First-principles data

rhombohedral ordered Mg₀.₅Zn₀.₅Se₀.₅Te₀.₅ (R3m, no. 160) by r²SCAN+SOC → calculated band gap 1.91 eV
CaF2 (Pnma) by HSE06 → calculated band gap 9.97 eV [experiment: CaF2 (Fm-3m): band gap = 12.6 eV]
trigonal ordered Ga₀.₅Al₀.₅N (P3m1, no. 156), pressurized to 12 GPa by GLLB-SC → calculated band gap 5.12 eV
r-BN (R3m) by r²SCAN+rVV10 → calculated band gap 4.61 eV [experiment: optical gap = 5.95 eV (3-layer polytype, 8 K, micro-photoluminescence)]
MgZn3Se2Te2 (P3m1) by HSE06 → calculated band gap 1.68 eV
tetragonal SrRh₂B₂N (I4/mmm, no. 139), pressurized to 2.5 GPa by HSE06 → calculated band gap 0.00 eV
monoclinic ordered Ga₀.₂₅Al₀.₇₅P₀.₇₅Sb₀.₂₅ (Cm, no. 8) by HSE06 → calculated band gap 1.03 eV
monoclinic K₂H₂Te (C2/c, no. 15) by DD-RSH-CAM → calculated band gap 5.26 eV
orthorhombic InAsO₄ (indium arsenate) (Cmcm, no. 63), lattice fixed to that of InVO₄ by r²SCAN → calculated band gap 2.03 eV
Cs5K3S2Se2 (Cm), +2.4% uniaxial strain along [100] by PBEsol → calculated band gap 1.93 eV
monoclinic BaBeSnO₄ (barium beryllium tin oxide) (Cm, no. 8) by HSE06 → calculated band gap 4.48 eV
monoclinic SrGeTa₂O₈ (C2/m, no. 12), lattice fixed to that of SrGeV₂O₈ by PBEsol → calculated band gap 4.21 eV
rhombohedral GaOF (R3m, no. 160), pressurized to 6 GPa by GLLB-SC → calculated band gap 6.50 eV
monoclinic Ba₂MgO₂Cl₂ (C2/m, no. 12) by HSE06 → calculated band gap 5.11 eV
monoclinic ordered Sc₀.₂₅In₀.₂₅Al₀.₅N (C2/m, no. 12), +1.6% equibiaxial strain in (100), other strain components zero by evGW@r²SCAN → calculated band gap 3.66 eV
TiNb2Si6 (C222) by WC → calculated band gap 0.00 eV